[HISS] Mg2TaN3, (100) film, about 10 Å thick ({11-20} on the underlying hexagonal axes), with Zn for the outermost Mg: calculated smallest direct gap = 4.430 eV
[DFT (LDA)] Bi2Te3-type In2Te3 in R-3m: density of states within about 0.4 eV of the Fermi level = 0.394 states/eV per atom
[DFT (LDA)] AlGaP2 in C2, no. 5, neutral vacant aluminum site (site 1 of 4), pure-element reservoirs, 32-atom supercell (remark: doubtful: it includes the strain energy of another functional's geometry): defect formation energy = 4.95 eV
[optB88-vdW] ZrSrO3(110) surface in C2/c, no. 15, film thickness 11.1 Å: ionization potential = 4.54 eV
[AM05] ZnHg2MgS4(11-20) surface in R3m, no. 160, film thickness 6.0 Å (remark: doubtful: it includes the strain energy of another functional's geometry): surface energy = 0.40 J/m²
[MS2] BiLaTe in Pnma, no. 62, neutral vacant bismuth site, pure-element reservoirs, 24-atom supercell (remark: doubtful: it includes the strain energy of another functional's geometry): defect formation energy = 1.66 eV
[hybrid DFT (HSE06)] Cu3Ag7(110) surface in P4mm, no. 99, film thickness 6.0 Å: work function = 4.28 eV
[DFT (r2SCAN)] Al2CuO4 in I4_1/amd, no. 141, iron substitutional on aluminum, 1 out of 8: density of states within about 0.4 eV of the Fermi level = 0.341 states/eV per atom, spin polarisation near the Fermi level = -91.56 %, net spin moment of the cell = 5 μB, largest spin moment on one atom = 1.759 μB
[HSE06+D3] VMgI4 in P2/m, no. 10, isolated sheet, 2 monolayers: net moment = 0.50 μB per atom
[PBEsol0] Rb5AuO2Po in P4/mmm: calculated widest gap near the Fermi level = 2.924 eV, calculated gap between filled and empty levels = 2.924 eV
[DFT (r2SCAN)] beta-B3Si, thallium substitutional on silicon (site 1 of 2), 1 out of 16: lattice constant a = 8.400 Å, lattice constant b = 12.67 Å, lattice constant c = 6.234 Å, mean distance from the doped site to its 2 nearest neighbours = 2.181 Å, change in volume per atom = 1.778 %
[DFT-PBEsol] Si4C3Ge in Pm, no. 6, neutral antisite carbon on the silicon sublattice (next to 3 C and 1 Ge), pure-element reservoirs, 32-atom supercell (remark: doubtful: a reported test of magnetic order or of stability may not show what is said of it): defect formation energy = 1.95 eV
[DFT (r2SCAN)] Cu5Pt4Ge(001) surface in P-1, no. 2, film thickness 11.5 Å: surface energy = 1.90 J/m²
[DFT-PBEsol] YSc2ZrSb2 in I4mm, (100) surface, 6.2 Å film: surface energy = 1.29 J/m²
[DFT-PBEsol] Ba2Pd3Ga4Sn in C222, K substituting for Ba, 1 in 6: substitution energy = 1.55 eV
[BLYP] ε-Ti2N (remark: doubtful: it includes the strain energy of another functional's geometry): energy of formation = -1.42 eV per atom [measured: formation enthalpy = -397.4 kJ/mol (handbook value quoted as experimental)]
[DFT-PBEsol] Mo3Ge4Si2 in C2/m, no. 12, arsenic substitutional on germanium (next to 3 Ge, 5 Mo and 2 Si), 1 out of 12: density of states within about 0.4 eV of the Fermi level = 0.220 states/eV per atom
[PET-OMat-S (machine-learned potential)] KSb in P2_1/c, no. 14, rubidium substitutional on potassium (next to 2 K and 7 Sb), 1 out of 16: substitution energy = 0.02 eV
[r2SCAN+rVV10] CoYSi(100) surface in P4/nmm, no. 129, film thickness 7.8 Å: density of states within about 0.2 eV of the Fermi level = 0.576 states/eV per atom
[TM] Ge6Si9Sb in P1, no. 1, closely spaced impurity pair (remark: doubtful: it includes the strain energy of another functional's geometry): interaction energy of the pair (negative for attraction) = 0.321 eV
[DFT (r2SCAN)] PbRb4Br6 in R-3c, no. 167, neutral vacant rubidium site (6-fold site), calculated in a cell of 44 atoms: mean outward shift of the defect site's first shell of neighbours = 0.055 Å, largest shift of a host atom = 0.131 Å
[DFT-PBEsol] Sn2AgSb3 in Cc, no. 9, gallium substitutional on tin (site 2 of 2), 1 out of 12: density of states within about 0.4 eV of the Fermi level = 0.205 states/eV per atom
[hybrid DFT (HSE06)] HgZn2S3 in P21, (110) surface, 3.8 Å film: calculated smallest direct gap = 3.281 eV
[hybrid DFT (HSE06)] Ir11TaNb4 in P4/mmm, no. 123, intermediate pair configuration (remark: doubtful: it includes the strain energy of another functional's geometry): interaction energy of the pair (negative for attraction) = -0.366 eV